First-principles data

| formula | symmetry | case | theory | remark | result | measured |
|---|---|---|---|---|---|---|
| orthorhombic SnS | Pnma, No. 62 | - | rVV10 | - | unit-cell edge length a 11.52 Å; b lattice parameter 4.067 Å; c 4.432 Å; mass density 4.821 g/cm3; average nearest-neighbor distance ⟨dNN⟩ 2.682 Å | a = 11.201, b = 3.988, c = 4.332 Å (powder XRD, on the paper's own axes), density 5.22 g/cm³ (orthorhombic, 298 K) |
| InAl2As3 | P3m1 | +0.8% uniaxial strain along [0001] | GGA-PBEsol | - | unit-cell edge length a 4.104 Å; c 10.16 Å; mass density 4.409 g/cm3; average nearest-neighbor distance ⟨dNN⟩ 2.489 Å; minimum distance from In to its nearest neighbors 2.579 Å; maximum first-shell In–neighbour separation r_max 2.641 Å | - |
| LaMnFeGe₂ | I-4m2, No. 119 | +1.5% uniaxial strain along [110] | GGA-PBE | doubtful | unit-cell edge length a 4.160 Å; c 10.55 Å; mass density 7.186 g/cm3; average nearest-neighbor distance ⟨dNN⟩ 2.594 Å; minimum distance from Ge to its nearest neighbors 2.434 Å; maximum first-shell Ge–neighbour separation r_max 2.434 Å | - |
| Cs₂TiGe₃O₉ | P6₃/m, No. 176 | +1.5% biaxial strain in the (0001) plane | GGA-PBE | - | unit-cell edge length a 7.428 Å; c 10.47 Å; mass density 4.484 g/cm3; average nearest-neighbor distance ⟨dNN⟩ 1.973 Å; minimum distance from O to its nearest neighbors 1.743 Å; maximum first-shell O–neighbour separation r_max 1.827 Å | unstrained Cs2TiGe3O9 (P63/m): a = 7.191, c = 10.36 Å (diffraction) |
| ZrTiSe₄ | P-4m2, No. 115 | at 1 GPa | GGA-PBEsol | - | unit-cell edge length a 4.486 Å; c 6.481 Å; mass density 5.794 g/cm3; average nearest-neighbor distance ⟨dNN⟩ 2.608 Å; minimum distance from Ti to its nearest neighbors 2.577 Å; maximum first-shell Ti–neighbour separation r_max 2.577 Å | - |
| V₉Re₄As | P6₃/mmc, No. 194 | - | GGA-PBE | - | unit-cell edge length a 7.622 Å; c 8.284 Å | - |
| HfCl4 | P2/c | +2% uniaxial strain along [100] | PBE+D3(BJ) | - | unit-cell edge length a 6.433 Å; b lattice parameter 7.345 Å; c 6.189 Å; mass density 3.868 g/cm3; average nearest-neighbor distance ⟨dNN⟩ 2.377 Å; minimum distance from Cl to its nearest neighbors 2.308 Å | HfCl4 (P2/c): a = 6.327, b = 7.377, c = 6.2 Å (diffraction, on the paper's own axes); unstrained HfCl4 (P2/c): density 3.9 g/cm³ |
| HfSnSi₂O₈ | I-4m2, No. 119 | -1% uniaxial strain along [001] | GGA-PBEsol | - | unit-cell edge length a 6.583 Å; c 5.965 Å; mass density 6.184 g/cm3; average nearest-neighbor distance ⟨dNN⟩ 1.719 Å; minimum distance from Sn to its nearest neighbors 2.113 Å; maximum first-shell Sn–neighbour separation r_max 2.252 Å | - |
| Fe₄Pt₅Ni₇ | P-4m2, No. 115 | - | GGA-PBEsol | - | unit-cell edge length a 3.654 Å; c 14.70 Å; mass density 13.62 g/cm3; average nearest-neighbor distance ⟨dNN⟩ 2.563 Å; minimum distance from Ni to its nearest neighbors 2.558 Å; maximum first-shell Ni–neighbour separation r_max 2.668 Å | - |
| SrHg₂Si₂ | Imm2, No. 44 | -1.2% biaxial strain in the (001) plane | GGA-PBE | - | unit-cell edge length a 4.013 Å; b lattice parameter 5.168 Å; c 11.34 Å; mass density 7.695 g/cm3; average nearest-neighbor distance ⟨dNN⟩ 2.709 Å; minimum distance from Si to its nearest neighbors 2.444 Å | - |
| MgCdZn2O4 | Amm2 | -2.4% biaxial strain in the (001) plane | GGA-PBE | - | unit-cell edge length a 3.274 Å; b lattice parameter 7.802 Å; c 8.568 Å; mass density 5.030 g/cm3; average nearest-neighbor distance ⟨dNN⟩ 1.997 Å; minimum distance from O to its nearest neighbors 1.967 Å | - |
| trigonal GeSb₄Te₇ | - | - | rev-vdW-DF2 | - | unit-cell edge length a 4.304 Å; c 23.65 Å; mass density 6.359 g/cm3; average nearest-neighbor distance ⟨dNN⟩ 3.033 Å | a = 4.24, c = 23.8 Å (hexagonal layered 12-layer stack, powder X-ray diffraction), density 6.503 g/cm³ (trigonal, calculated from lattice parameters) |
| Cd4Mg3ZnTe8 | I-4m2 | - | GGA-PBEsol | - | unit-cell edge length a 9.097 Å; c 12.78 Å; mass density 5.050 g/cm3; average nearest-neighbor distance ⟨dNN⟩ 2.744 Å; minimum distance from Zn to its nearest neighbors 2.668 Å; maximum first-shell Zn–neighbour separation r_max 2.668 Å | - |
| La₂YLuO₆ | P2₁/c, No. 14 | +3% biaxial strain in the (001) plane | GGA-PBE | - | unit-cell edge length a 6.037 Å; b lattice parameter 6.240 Å; c 10.24 Å; mass density 6.808 g/cm3; average nearest-neighbor distance ⟨dNN⟩ 2.271 Å; minimum distance from O to its nearest neighbors 2.207 Å | - |
| Zr2HfO6 | P-3m1 | at 7.5 GPa | GGA-PBE | - | unit-cell edge length a 3.578 Å; c 8.765 Å; mass density 7.809 g/cm3; average nearest-neighbor distance ⟨dNN⟩ 2.188 Å; minimum distance from O to its nearest neighbors 2.181 Å; maximum first-shell O–neighbour separation r_max 2.197 Å | - |
| CuPt-ordered GaAlAs₂ | - | -3% uniaxial strain along [0001] | GGA-PBE | - | unit-cell edge length a 4.093 Å; c 19.32 Å; mass density 4.382 g/cm3; average nearest-neighbor distance ⟨dNN⟩ 2.454 Å; minimum distance from As to its nearest neighbors 2.444 Å; maximum first-shell As–neighbour separation r_max 2.490 Å | - |
| TaWS₄ | P-6m2, No. 187 | - | r²SCAN+D3(BJ) | - | unit-cell edge length a 3.245 Å; c 12.29 Å; mass density 7.303 g/cm3; average nearest-neighbor distance ⟨dNN⟩ 2.435 Å; minimum distance from S to its nearest neighbors 2.421 Å; maximum first-shell S–neighbour separation r_max 2.448 Å | - |
| Ni4ZnAl3 | P4/mmm | - | GGA-PBEsol | - | unit-cell edge length a 5.712 Å; c 2.863 Å; mass density 6.774 g/cm3; average nearest-neighbor distance ⟨dNN⟩ 2.466 Å | - |
| Fe₆MoO₁₂ | P1, No. 1 | - | PBE+U | - | unit-cell edge length a 5.948 Å; b lattice parameter 5.950 Å; c 5.956 Å | - |
| W₂Mo₂Te₅SSe₂ | Cm, No. 8 | -1.2% biaxial strain in the (100) plane | r²SCAN+rVV10 | - | unit-cell edge length a 28.42 Å; b lattice parameter 3.391 Å; c 5.865 Å; mass density 8.330 g/cm3; average nearest-neighbor distance ⟨dNN⟩ 2.574 Å; minimum distance from Te to its nearest neighbors 2.702 Å | - |
| Hf₃Ti₃Al₆C₁₀ | P3m1, No. 156 | at 10 GPa | r²SCAN | - | unit-cell edge length a 3.225 Å; c 26.32 Å; mass density 6.734 g/cm3; average nearest-neighbor distance ⟨dNN⟩ 2.061 Å; average Ti-site bond length (6 nearest neighbors) 2.250 Å | - |
| In3PAsSb | Imm2 | -0.75% biaxial strain in the (100) plane | GGA-PBE | - | unit-cell edge length a 4.455 Å; b lattice parameter 4.398 Å; c 18.61 Å; mass density 5.210 g/cm3; average nearest-neighbor distance ⟨dNN⟩ 2.673 Å; minimum distance from Sb to its nearest neighbors 2.808 Å | - |
| Sn₄Ge₅C | R3m, No. 160 | - | GGA-PBEsol | - | unit-cell edge length a 4.138 Å; c 51.22 Å; mass density 5.574 g/cm3; average nearest-neighbor distance ⟨dNN⟩ 2.422 Å | - |
| TaVO5 | Pnma | -2.4% biaxial strain in the (001) plane | r²SCAN | - | unit-cell edge length a 11.63 Å; b lattice parameter 5.426 Å; c 7.186 Å; mass density 4.568 g/cm3; average nearest-neighbor distance ⟨dNN⟩ 1.754 Å; minimum distance from V to its nearest neighbors 1.689 Å | TaVO5 (Pnma): a = 11.86, b = 5.516, c = 6.928 Å (diffraction, on the paper's own axes) |